DFT results

Task: estimate the GGA-PBE result for ordered Sc₀.₈In₀.₂N [Immm] ((010) in-plane biaxial strain of +1.6%).
Answer: volume 12.0 Å³ per atom

Task: estimate the rSCAN result for Sc₂O₂Te [I4/mmm].
Answer: volume 16.2 Å³ per atom

Q: What does r²SCAN+D4 give for K₃SI [R3]?
A: The volume is 42.6 Å³ per atom.

Task: estimate the vdW-DF-C09 result for Mn2Pt3Ni3 [P4mm] (+3% uniaxial strain along [100]).
Answer: magnetic moment 1.13 Bohr magnetons per atom

Task: estimate the r²SCAN result for hexagonal yttrium orthoaluminate (-1.6% strain applied along the [11̄00] axis).
Answer: length of lattice vector a 3.414 Å, c lattice constant 11.46 Å, density 4.661 g/cm³, mean distance to the closest neighbouring atom 1.925 Å, shortest Y–X distance (X in the first shell) 2.239 Å and longest Y bond length in the first coordination shell 2.249 Å
When unstrained YAlO3 ((1,0)-type, P63/mmc) is measured, a = 3.68, c = 10.52 Å. When unstrained YAlO3 (orthorhombic perovskite, Pnma) is measured, the density is 5.35 g/cm³.

Task: estimate the EAM (force field) result for β-nickel monoaluminide ((111) in-plane biaxial strain of +1.6%).
Answer: lowest zone-center optical phonon frequency (negative if imaginary) 302.0 cm^-1

Q: What does CHGNet 0.3.0 (machine-learned potential) give for defect chalcopyrite mercury thiogallate?
A: The volume is 23.9 Å³ per atom.
As measured, HgGa2S4 (I-4) has a volume of 22.21 Å³/atom (diffraction).

Task: estimate the rev-vdW-DF2 result for SnMnO₂Br₂ [Pmm2].
Answer: formation energy -1.29 eV/atom

Q: What does r²SCAN give for MnPdNa₃O₄ [Cmcm]?
A: The maximum local spin moment is 3.610 μ_B.

Task: estimate the r²SCAN result for Al₂LuLaO₆ [P3̄m1].
Answer: density 6.223 g/cm³, mean distance to the closest neighbouring atom 1.939 Å, length of lattice vector a 3.542 Å, c lattice constant 11.39 Å and average Lu-site bond length (6 nearest neighbors) 2.253 Å

Task: estimate the LDA result for a 2D form of Sn₃HfS₈ (+1% in-plane biaxial strain).
Answer: calculated band gap 0.80 eV

Task: estimate the PET-MAD-S 1.6 (machine-learned potential) result for GaLiF₄ [P4̄3m].
Answer: formation energy -2.91 eV/atom

Q: What does GGA-PBE give for AlIn₂P₂As [P3m1]?
A: The formation energy is -0.33 eV/atom.

Task: estimate the PET-OMat-S (machine-learned potential) result for CdCu [Pm3̄m] ((001) in-plane biaxial strain of +1%).
Answer: lowest zone-center optical phonon frequency (negative if imaginary) 150.1 cm^-1

Task: estimate the MACE-MPA-0 (machine-learned potential) result for zinc indium selenide (ZnIn₂Se₄) [Fd3̄m].
Answer: volume 25.7 Å³ per atom
As measured, ZnIn2Se4 (I-4) has a volume of 26.60 Å³/atom (diffraction).

Task: estimate the r²SCAN result for ordered Si₀.₅Ge₂.₅P₄ [Pm] (at 1.5 GPa).
Answer: volume 22.2 Å³ per atom